KMnCl3 (Pnma) / r2SCAN+U+rVV10 / cell volume per atom: 24 Å3/atom
Gd2Mn2O7 (Fd-3m) / r2SCAN+U / cell volume per atom: 11 Å3/atom
Ta3Fe2Si (Pc) / DFT-r2SCAN / cell volume per atom: 15 Å3/atom
LaSc2Ge3 (Pnma) / DFT-r2SCAN / cell volume per atom: 22 Å3/atom
NaRuO2F2 (P-421m) / DFT-r2SCAN / cell volume per atom: 12 Å3/atom
rutile-type manganous fluoride / DFT-r2SCAN / cell volume per atom: 13 Å3/atom [measured: volume 13.11 Å³/atom (diffraction)]
RbInGeCl6 (P-1) / DFT-r2SCAN / cell volume per atom: 31 Å3/atom
MnBe3 (R-3m) / DFT-r2SCAN / cell volume per atom: 9 Å3/atom